First-principles data

crystal & symmetry & theory & remark & mean atomic volume [Å³ per atom] & experimental value \\
\hline
Al3Co8Si5 & P1 & r²SCAN & - & 11 & - \\
La3Fe2B2N3 & I4/mmm & r²SCAN+rVV10 & - & 14 & - \\
InRuMg2 & P63/mmc & rMS-RPBEl & - & 20 & - \\
SnO2 & Pnma & PBEsol & - & 14 & SnO2 (P42/mnm): volume 11.91 Å³/atom (diffraction) \\
TaMn & Pm-3m & r²SCAN & - & 14 & - \\
Cu3FeSb4Te4 & Pm & SOGGA & not the ground state & 27 & - \\
Tl5Br4I & I4/mmm & r²SCAN & - & 39 & - \\
MoTiW2S8 & Pmm2 & GFN1-xTB (tight binding) & doubtful: it relaxed to a cell whose proportions differ from the given one's by over 8% & 17 & - \\
Pd4SrSi4 & I4/m & r²SCAN & - & 18 & - \\
Sn2Ge3SeTe4 & R3m & HSE06 & - & 29 & - \\
Ga3HgAgBa & P63/mmc & PBEsol & - & 22 & - \\
Hf2Zr2C & C2/m & BEEF-vdW & - & 19 & - \\
ZnMg7SeTe7 & Pmm2 & PBEsol & - & 32 & - \\
BeMg3C2 & Pn-3m & r²SCAN & - & 12 & - \\
Sn3CuAu3 & R-3 & HSE06 & - & 22 & - \\
AgBO2 (silver metaborate) & C2/c & HSE06 & - & 13 & - \\
FeCo4PdPt5Cu & Pm & HSE06 & doubtful: the cell isn't fully relaxed & 14 & - \\
Mo3WP6As2 & Cm & HSE12s & - & 15 & - \\
CrP4 & C2/c & MACE-MPA-0 (machine-learned potential) & - & 15 & - \\
HfAg2BaSe4 & I222 & PBEsol & - & 27 & - \\
Sr2AlGeAs & P21/m & r²SCAN & - & 30 & - \\
Ti6O2N & P42/mnm & HSE12s & - & 12 & - \\
Pb4O2SBr2 & C2/m & HSE06 & - & 26 & - \\
InAgSeSO8 & Cm & PBEsol & - & 14 & - \\
FeCrLa2B8 & Amm2 & r²SCAN & - & 11 & - \\
BaAl2S4 (barium thioaluminate) & P4/nbm & r²SCAN & - & 26 & - \\
W9V2Nb & Immm & HSEsol & - & 15 & - \\
Ba3Si2As4 & C2/c & PBEsol & - & 30 & volume 30.00 Å³/atom (diffraction) \\
Eu2Se3S & Imm2 & PBEsol & - & 25 & - \\
TaAu3Se2S2 & Cmm2 & PET-OMat-S (machine-learned potential) & - & 29 & - \\
BiHfSc & P4/nmm & PET-OMAD-S (machine-learned potential) & - & 23 & - \\
Cu5Ag & Amm2 & EAM (force field) & - & 13 & - \\